DFT results

[GLLB-SC] α-quartz silicon dioxide in P3₂21, trigonal: calculated energy gap = 9.65 eV [lab value: optical gap 8.5 eV (the onset of absorption, not the exciton's peak, at 80 K, by optical absorption, on a single crystal)]
[PBEsol] Mg₂CdC₃N₆ in C2/m, monoclinic: calculated energy gap = 2.85 eV
[HSE06@PBE] NaLaTe₂(10-10) slab in R-3m, rhombohedral, 5.3 Å film: calculated energy gap = 1.70 eV
[RPBE] AuAgAl in R3m, (11-20) surface, 7.4 Å film: calculated energy gap = 0.00 eV
[r2SCAN] SnSi2 in P-3m1: calculated energy gap = 0.21 eV
[PBEsol+D3] zinc-blende ZnS in F-43m, (110) surface, 9.6 Å film: calculated energy gap = 2.72 eV [lab value: bulk ZnS (zinc blende, F-43m): band gap 3.68 eV (direct, bulk)]
[PBEsol] magnesium metasilicate (MgSiO₃) in C2/m, monoclinic, (100)-oriented surface, 20.7 Å film: calculated energy gap = 3.28 eV [lab value: bulk MgSiO3 (enstatite, Pbca): band gap 8.8 eV (300 K, normal-incidence specular reflectance)]
[r2SCAN] Al₃InP₄ in P-43m, cubic: calculated energy gap = 2.09 eV
[revPBE] aluminum (Al), (0001)-oriented film, about 12 Å thick: calculated energy gap = 0.00 eV
[HSE06@PBE] InGa₃As₄ in P-4m2, tetragonal: calculated energy gap = 1.07 eV [lab value: In0.25Ga0.75As (alloy, F-43m): band gap 1.18 eV (film, strained on GaAs, optical measurement)]
[HSE06@PBE] BeZnO2 in I-42d, (110) surface, 6.1 Å film: calculated energy gap = 4.35 eV
[PBEsol] InGa₅N₆(10-10) slab in P31m, trigonal, 4.9 Å film: calculated energy gap = 1.19 eV
[HSE06@PBE] Cs2PO3F in Pnma: calculated energy gap = 6.36 eV
[r2SCAN] Ag₄Te₃ in R-3m, rhombohedral: calculated energy gap = 0.00 eV
[LDA] SnHfO₃ in R-3, rhombohedral, ultrathin sheet, 2 layers: calculated energy gap = 2.47 eV
[HSE06@PBE] wurtzite SiGe(10-10) slab in P6₃mc, hexagonal, 6.8 Å film, hydrogen-capped: calculated energy gap = 1.71 eV [lab value: Si0.5Ge0.5 (alloy, amorphous): optical gap 1.45 eV (film, hydrogenated a-Si,Ge:H, about 50 at.% Ge, glow discharge, Tauc plot)]
[PBEsol] hafnium titanate (HfTiO₄) in Pc, monoclinic, (010)-oriented surface, 4.7 Å film: calculated energy gap = 3.81 eV [lab value: HfTiO4 (orthorhombic, Pbcn): optical gap 3.42 eV (film, as deposited, indirect allowed transition, XPS Hf:Ti 0.48:0.52, optical absorption)]
[r2SCAN] zinc-blende gallium(III) nitride(110) slab, 6.4 Å film: calculated energy gap = 1.83 eV [lab value: bulk GaN (zincblende, F-43m): band gap 3.3 eV (0 K, direct)]
[PBE] TaNbAl6 in C2/m, (010) surface, 7.7 Å film: calculated energy gap = 0.00 eV
[LDA (VWN)] titanium monosilicide (TiSi) in Cmmm, orthorhombic, (010)-oriented surface, 16.5 Å film: calculated energy gap = 0.00 eV [lab value: bulk TiSi (Pnma): band gap 0 eV (metallic, no gap)]
[PBEsol] Al₂CTe(11-20) slab in R3m, rhombohedral, 12.7 Å film: calculated energy gap = 0.39 eV
[HSE06] Pb4TeSSe2 in P4mm: calculated energy gap = 0.62 eV
[r2SCAN] Ba3TaNbO8 in R3m: calculated energy gap = 5.27 eV
[PBE+D3] MgAu₂Al in P6₃/mmc, hexagonal: calculated energy gap = 0.00 eV